Formula & Space group & Theory & Total (electronic + ionic) dielectric constant & experiment \\
\hline
magnesium zinc selenide (MgZn3Se4) & I-42m & r²SCANh & 8.4 & - \\
calcium aluminum oxide (CaAl4O7) & C2/c & r²SCAN0 & 8.4 & static permittivity 8.45 (powder, microwave dielectric measurement) \\
barium strontium oxide (Ba4SrO5) & R-3m & r²SCANh & 39.2 & - \\
Mg4Te3S & Pmm2 & r²SCAN+rVV10 & 7.2 & - \\